As measured, WC (P-6m2) has a = 2.9, c = 2.831 Å (hexagonal, MoC type). We ran PBEsol on hexagonal tungsten carbide and found that its unit cell dimension a is 2.899 angstrom and its cell length c is 2.827 angstrom.

We ran r²SCAN+rVV10 on La,Ta-codoped polar orthorhombic ZrO2 (Pca2₁) with 6.25% La and 6.25% Ta on the cation sites ((001) film at +2% biaxial strain, one quasi-random Zr28La2Ta2O64 cell) (remark: not checked against measurements) and found that its a-axis length is 5.396 angstrom, its cell parameter b is 5.199 angstrom and its cell length c is 5.057 angstrom.

Experiment gives Au2ZrIn (Fm-3m) a = 6.73 Å (diffraction). When Heusler Au2ZrIn is calculated with r2SCAN, the unit cell dimension a is 6.770 angstrom.

When wurtzite Al0.67Sc0.33N alloyed with Ga at 50% of the cation sites (stress-free, one quasi-random Ga24Sc16Al8N48 cell) is calculated with LDA, the a-axis length is 3.260 angstrom and the cell length c is 5.101 angstrom.

When zinc blende Al0.67Sc0.33N with Gd on 4.17% of the cation sites (stress-free, one quasi-random Al30Sc16Gd2N48 cell) is calculated with PBEsol (remark: not checked against measurements), the a-axis length is 4.570 angstrom.

We ran HSE06 on vacancy-compensated Gd-doped Pca2₁ Hf0.5Zr0.5O2, Gd on 12.5% of cation sites and vacancies on 3.12% of O sites (stress-free, one quasi-random Hf14Zr14Gd4O62 cell) (remark: not checked against measurements) and found that its a-axis length is 5.278 angstrom, its cell parameter b is 5.093 angstrom and its cell length c is 5.144 angstrom.

We ran r²SCAN+rVV10 on KTaO3 perovskite ((001) film at 0% biaxial strain, space group Pm-3m, pseudocubic axes a ≤ b) (remark: not checked against measurements) and found that its unit-cell dimension a is 3.982 angstrom, its unit-cell edge length b is 3.982 angstrom, its unit-cell dimension c is 3.982 angstrom, its formula unit volume Vfu is 63.14 Å³ and its average bond angle at the anions bridging octahedra is 180.0 °.

When strontium-doped zinc blende ZnO, 4.17 at.% on the cation sublattice (stress-free, one quasi-random Zn46Sr2O48 cell) is calculated with LDA (remark: not checked against measurements), the a-axis length is 4.524 angstrom.

When zb-AlN:Ca,Hf with Ca on 4.17% and Hf on 4.17% of cation sites (stress-free, one quasi-random Al44Ca2Hf2N48 cell) is calculated with r2SCAN (remark: not checked against measurements), the a-axis length is 4.430 angstrom.

When perovskite SrTiO3 with 1 Sr replaced by La and 1 Ti by Al in a supercell of 4 formula units (lowest arrangement found, (111) film clamped to the lattice of SrRuO3, space group P1, pseudocubic axes a ≤ b ≤ c) is calculated with r²SCAN+rVV10 (remark: not checked against measurements; for one orientation of the dopants), the unit-cell dimension a is 3.879 angstrom, the unit-cell edge length b is 3.880 angstrom, the unit-cell dimension c is 3.898 angstrom, the formula unit volume Vfu is 58.65 Å³, the average bond angle at the anions bridging octahedra is 170.9 ° and the largest cell-angle deviation Δθ_max from 90° is 0.9 °.

We ran LDA on wurtzite Ga0.75Sc0.25N alloyed with Y at 4.17% of the cation sites (stress-free, one quasi-random Ga34Sc12Y2N48 cell) (remark: not checked against measurements) and found that its a-axis length is 3.267 angstrom and its cell length c is 5.153 angstrom.

When vacancy-compensated Er-doped Pca2₁ Hf0.5Zr0.5O2, Er on 6.25% of cation sites and vacancies on 1.56% of O sites ((001) film at -2% biaxial strain, one quasi-random Hf15Zr15Er2O63 cell) is calculated with r²SCAN+rVV10 (remark: not checked against measurements), the a-axis length is 5.155 angstrom, the cell parameter b is 4.953 angstrom and the cell length c is 5.159 angstrom.

We ran PBEsol on zb-GaN:Zn,Zr with Zn on 4.17% and Zr on 4.17% of cation sites (stress-free, one quasi-random Ga44Zn2Zr2N48 cell) (remark: not checked against measurements) and found that its a-axis length is 4.522 angstrom.

We ran PBEsol on B1-phase Ga0.75Sc0.25N with Al occupying 25% of cation sites (stress-free, one quasi-random Ga24Sc12Al12N48 cell) and found that its a-axis length is 4.253 angstrom.

When LuZn3 [Pnma] (axes b < a < c) is calculated with r2SCAN, the unit cell dimension a is 6.567 angstrom, the cell parameter along the b axis is 4.244 angstrom and the cell length c is 9.845 angstrom.

We ran r2SCAN on orthorhombic LaCuGe2 [Cmcm] (axes c < a < b) and found that its unit cell dimension a is 4.402 angstrom, its cell parameter along the b axis is 17.234 angstrom and its cell length c is 4.239 angstrom.

Experiment gives ScPtZn (Cmcm) a = 4.253, b = 9.184, c = 5.233 Å (single crystal, single-crystal X-ray diffraction, on the paper's own axes). When orthorhombic ScPtZn [Cmcm] (axes a < c < b) is calculated with r2SCAN, the unit cell dimension a is 4.231 angstrom, the cell parameter along the b axis is 9.259 angstrom and the cell length c is 5.237 angstrom.

When a NaCl-type MgO–CaO superlattice with (001) orientation (3 and 1 cation planes in turn, stress-free, space group P4/mmm, pseudocubic axes a ≤ b) is calculated with PBEsol (remark: not checked against measurements), the unit-cell dimension a is 4.412 angstrom, the unit-cell edge length b is 4.412 angstrom, the unit-cell dimension c is 4.346 angstrom and the formula unit volume Vfu is 21.15 Å³.

We ran r²SCAN+rVV10 on zinc and silicon co-doped GaN, hexagonal BN-like polymorph with planarity enforced, 12.5% and 12.5% of cation sites respectively (stress-free, one quasi-random Ga36Zn6Si6N48 cell) (remark: not checked against measurements) and found that its a-axis length is 3.286 angstrom and its cell length c is 4.634 angstrom.

We ran LDA on B1-phase ZnO with Mg occupying 66.7% of cation sites (stress-free, one quasi-random Mg32Zn16O48 cell) (remark: not checked against measurements) and found that its a-axis length is 4.179 angstrom.

When wurtzite Ga0.75Sc0.25N alloyed with In at 16.7% of the cation sites (stress-free, one quasi-random Ga28Sc12In8N48 cell) is calculated with r²SCAN+rVV10 (remark: not checked against measurements), the a-axis length is 3.324 angstrom and the cell length c is 5.288 angstrom.

When HfO2:Sn (polar orthorhombic, Pca2_1) with Sn on 3.12% of cation sites and 1.56% of O sites vacant, the vacancies uncompensated (stress-free, one quasi-random Hf31SnO63 cell) is calculated with PBEsol (remark: not checked against measurements), the a-axis length is 5.239 angstrom, the cell parameter b is 5.011 angstrom and the cell length c is 5.053 angstrom.

We ran r2SCAN on cubic La5Ru3Al2 [I2_13] and found that its unit cell dimension a is 9.953 angstrom.

Experiment gives CaAg2Ge2 (I4/mmm) a = 4.33, c = 10.93 Å (diffraction). We ran r2SCAN on tetragonal CaAg2Ge2 [I4/mmm] and found that its unit cell dimension a is 4.3172 angstrom and its cell length c is 10.9248 angstrom.

Measurements on BaAl2 (Fd-3m) find a = 8.702 Å. When cubic BaAl2 [Fd-3m] is calculated with r2SCAN, the unit cell dimension a is 8.509 angstrom.

Experiment gives LaRh2Ge2 (I4/mmm) a = 4.184, c = 10.541 Å (CeAl2Ga2 type). When tetragonal LaRh2Ge2 [I4/mmm] is calculated with r2SCAN, the unit cell dimension a is 4.192 angstrom and the cell length c is 10.633 angstrom.

We ran PBEsol on a rutile cell of 16 TiO2 formula units with 2 Ti replaced with Al and 1 O atom removed (lowest arrangement found, (110) film clamped to the lattice of RuO2, space group Cm, the ideal rutile cell's axes a ≤ b) (remark: not checked against measurements; the rutile cell can't hold a distortion that may lower it; for one orientation of the dopants) and found that its unit-cell dimension a is 4.486 angstrom, its unit-cell edge length b is 4.486 angstrom, its unit-cell dimension c is 3.094 angstrom, its formula unit volume Vfu is 31.12 Å³ and its largest cell-angle deviation Δθ_max from 90° is 1.6 °.

When LiIr (P-6m2) is measured, a = 2.649, c = 4.397 Å (diffraction). We ran RPBE on hexagonal LiIr [P-6m2] and found that its unit cell dimension a is 2.680 angstrom and its cell length c is 4.441 angstrom.

We ran LDA on layered hexagonal (held flat) AlN with Mg on 25% of the cation sites and Mo on 8.33% of the cation sites (stress-free, one quasi-random Al32Mg12Mo4N48 cell) (remark: not checked against measurements) and found that its a-axis length is 3.365 angstrom and its cell length c is 4.179 angstrom.

When zinc and silicon co-doped GaN, hexagonal BN-like polymorph with planarity enforced, 25% and 25% of cation sites respectively (stress-free, one quasi-random Ga24Zn12Si12N48 cell) is calculated with PBEsol (remark: not checked against measurements), the a-axis length is 3.264 angstrom and the cell length c is 4.634 angstrom.

We ran r²SCAN+rVV10 on rock salt ZnO with Li on 8.33% of the cation sites and In on 8.33% of the cation sites (stress-free, one quasi-random Zn40Li4In4O48 cell) (remark: not checked against measurements) and found that its a-axis length is 4.279 angstrom.

We ran LDA on zinc and titanium co-doped AlN, hexagonal BN-like polymorph with planarity enforced, 16.7% and 16.7% of cation sites respectively (stress-free, one quasi-random Al32Zn8Ti8N48 cell) (remark: not checked against measurements) and found that its a-axis length is 3.322 angstrom and its cell length c is 4.196 angstrom.